DFT results

formula  symmetry  theory  mean atomic volume [Å³ per atom]  experimental value
InScCu2Ba3O5Te2  Cmmm  HSE06  18.9  -
HgMgSi2P4  I-4  r2SCAN+rVV10  20.8  -
TaS2  P6_3/mmc  r²SCAN  20.5  volume 19.18 Å³/atom (diffraction)
TlCsI4  P2_1/c  r2SCAN+rVV10  45.9  -